Computed values

## TaNi5 [P-62m], -1.5% uniaxial strain along [0001]
PBEsol results
theoretical band gap: 0.0 eV

## platinum(II) sulfate [I$\bar{4}$]
mBJ results
theoretical band gap: 2.2 eV

## CsRbSe [F-43m]
HSE06 results
theoretical band gap: 2.6 eV

## zinc silicon diarsenide [R3m], +1% equibiaxial strain in (11$\bar{2}$0)
PBEsol results
theoretical band gap: 0.0 eV
experimental value: unstrained ZnSiAs2 (I-42d): band gap = 1.74 eV (experimental pseudodirect gap quoted from Landolt-Börnstein)

## MgSc2SnN4 [I-42m]
RS-DDH results
theoretical band gap: 3.4 eV

## calcium monoaluminate [P2$_1$/m]
HSE06 results
theoretical band gap: 6.9 eV

## PtSnS$_2$Se$_2$ [P$\bar{3}$m1], -1% equibiaxial strain in (0001)
rVV10 results
theoretical band gap: 0.0 eV

## dipotassium disulfide [P$\bar{6}$m2]
PBEsol results
theoretical band gap: 1.3 eV